Within PBEsol, the ordered ZnSe₀.₂Te₀.₈ (112̄0) surface (R3m, No. 160) (slab thickness = 4.2 Å) is found to have an E_vac − E_CBM of 3.03 eV.

Within PBEsol, Ag₂GaLi (Fm3̄m, No. 225) is found to have a density of states within about 0.4 eV of the Fermi energy of 0.293 states/eV per atom.

Sn_Mn in MnO₄V (Cmmm, No. 65) (sublattice concentration 1/4) was studied in LDA, where its density of states within about 0.4 eV of the Fermi energy equals 0.430 states/eV per atom, its spin polarisation of the electronic states near the Fermi level equals -42.34 %, its net spin magnetic moment per cell equals 7.093 Bohr magnetons and its largest single-site spin moment (m_max) equals 2.212 Bohr magnetons.

Within r²SCAN, O₆Si₂Ti (C2, No. 5) is found to have an average volume per atom of 14.3 Å3/atom.

Ba₂NbS₆Ti (P3̄m1, No. 164) was studied in MACE-MPA-0 (machine-learned potential) (remark: doubtful: the cell and its end members may not have kept one structure), where its mixing energy relative to BaTiS₃ and BaNbS₃ in the P63/mmc structure equals 1.244 meV/atom.

Experiment gives CuInTe2 (I-42d) a volume of 29.33 Å³/atom (diffraction). copper indium telluride (I4̄2d, No. 122) was studied in MACE-MPA-0 (machine-learned potential), where its average volume per atom equals 31.3 Å3/atom.

Va_O⁰ (site 4 of 6) in Hf₃NbO₈ (Pmm2, No. 25) (pure-element reservoirs, 24-atom supercell) was studied in PBE (remark: doubtful: it includes the strain energy of another functional's geometry), where its ΔEf equals 4.32 eV.

Within HSE06, Al_Ge (site 2 of 3) in ordered Ge₁.₅Si₁.₅N₄ (Pm, No. 6) (sublattice concentration 1/6) is found to have a calculated widest gap in the density of states around EF of 4.034 eV and a calculated E_gap (HOMO-LUMO) of 0.000 eV.

the alpha-cristobalite-like carbon dioxide (001) surface (slab thickness = 4.2 Å) was studied in HSE06, where its calculated minimum vertical band gap equals 7.589 eV.

As measured, Fe (bcc, Im-3m) has a mean surface energy of 2.1 J/m². Within PW91, the iron (111) surface (Fm3̄m, No. 225) (slab thickness = 5.9 Å) (remark: doubtful: it includes the strain energy of another functional's geometry) is found to have a surface energy γ of 2.63 J/m2.

the AlGaNP (112̄0) surface (P3m1, No. 156) (slab thickness = 3.5 Å) was studied in HSE06, where its calculated minimum vertical band gap equals 3.545 eV.

Within mBJ, As₂Ge₂O (Cmc2₁, No. 36) is found to have an effective mass of electrons of 0.33 m₀.

Within PBEsol, Rb substituting for Ba in Ba2SrSi6 (P-1) (1 in 8) is found to have an energy of substitution of 1.73 eV.

Within PET-OMAD-S (machine-learned potential), Al₂InN₅Sc₂ (C2/m, No. 12) is found to have an average volume per atom of 10.3 Å3/atom.

Within PET-OMAD-S (machine-learned potential), a neutral Zr vacancy in ZrN (P63/mmc) (under +0.8% of biaxial strain in the (0001) plane, 36-atom cell, Zr-rich) is found to have a ΔEf of 5.31 eV.

the B2 CoFe (110) surface (slab thickness = 12.1 Å) was studied in r²SCAN, where its surface energy γ equals 2.67 J/m2.